Computed values

Crystal & Space group & Case & Functional & Volume [Å³/atom] & experimental value \\
\hline
niobium monoxide & Pm$\bar{3}$m, cubic & +0.75% [111] uniaxial strain & r²SCAN & 12.5 & unstrained NbO (Pm-3m): volume 12.44 Å³/atom (diffraction) \\